First-principles data

| Crystal | Symmetry | Case | Theory | Calculated band-gap energy [eV] | measured |
|---|---|---|---|---|---|
| Sn2HfSc3N2 | P3m1 | - | BEEF-vdW | 0.0 | - |
| tetragonal GeO2 | - | +3.6% shear strain between [001] and [100] | HSE06 | 3.8 | unstrained GeO2 (rutile, P42/mnm): band gap 4.68 eV |
| Ru2VTiSi4 | P4/mmm | - | PBEsol+SOC | 0.0 | - |
| Zn2BeSe3 | P3m1 | - | HSE06 | 3.0 | - |
| PtYGe | P63mc | - | LDA | 0.0 | - |
| MgCaRb2As2 | P-4m2 | - | N12 | 1.0 | - |
| MgScPt | Cmcm | -4.5% biaxial strain in the (001) plane | MN12-SX | 0.0 | - |
| Ga6P5Sb | P3m1 | on the lattice of In6P5Sb | PBEsol | 0.0 | - |
| Sr3Ca3As4P2 | P-62m | on the lattice of Ba3Sr3As4P2 | HSE06 | 0.3 | - |
| Zn3YCa2 | P4/mmm | - | HSE06 | 0.0 | - |
| rhombohedral LaAlO3 | R-3c | -4.5% biaxial strain in the (0001) plane, other dimensions held | PBEsol | 3.4 | unstrained LaAlO3 (perovskite, R-3c): band gap 5.6 eV |
| Ir2SrP2 | P3221 | - | HSE06 | 0.7 | - |
| HgLiFrSe2 | I-4m2 | - | HSE06 | 1.6 | - |
| Pt2Nb | Immm | +1.6% biaxial strain in the (001) plane | HSE06 | 0.0 | - |
| chalcopyrite SnZnP2 | - | - | PBEsol+SOC | 0.7 | band gap 1.67 eV (295 K, band-to-band photoluminescence) |
| Sr6SnO8 | Fm-3m | - | HSE06 | 4.0 | - |